Computed values

DFT-r2SCAN run on CaCu3Al2(20-21) surface (space group P6/mmm) finished: surface formation energy = 1.27 J/m²
DFT-r2SCAN run on YBi3O6 (space group R-3), (11-20) surface finished: surface formation energy = 0.32 J/m²
r²SCAN+rVV10 run on KCrS2 (space group R-3m) (remark: the magnetic order is undecided) finished: magnetization M = 0.75 μ_B/atom
DD-r²SCANH with spin-orbit coupling run on delafossite CuScO2 (space group R-3m) finished: calculated energy band gap = 3.96 eV [measured: optical gap 3.88 eV (3-layer polytype, powder, UV-vis absorption spectra)]
r²SCANh run on Rb4BiIn(IO3)10 (space group C2), NSP calculation finished: calculated energy band gap = 4.37 eV
RPBE run on V3N2(11-23) surface (space group R-3c) finished: RPBE adsorption energy of H = -0.59 eV
r²SCAN+rVV10 run on BiScTe3 (space group R3m) finished: crystal density = 6.55 g/cm³, decomposition energy (negative if stable) = 23 meV/atom, E_coh = 3.69 eV/atom
DFT-PBEsol run on Er6CoTe2 (space group Amm2), (001) surface, no spin finished: surface formation energy = 0.95 J/m²